Benchmark for In4SnSe4 (Pa-3)

Lattice constant a: calculated: HSE06 12.94 Å | measured: 12.69 Å
Band gap: calculated: HSE06+D3 1.86 eV; HSEsol 1.52 eV; BEEF-vdW 0.73 eV; rev-vdW-DF2 0.78 eV; LDA 0.92 eV; PBEsol 0.92 eV; HSE06 1.72 eV; r²SCAN 1.31 eV; r²SCAN0 2.58 eV; r²SCAN+D3(BJ)-ATM 1.37 eV; TASK 1.97 eV; r²SCAN+rVV10 1.37 eV | measured: 1.6 eV (powder, diffuse reflectance UV-visible spectroscopy)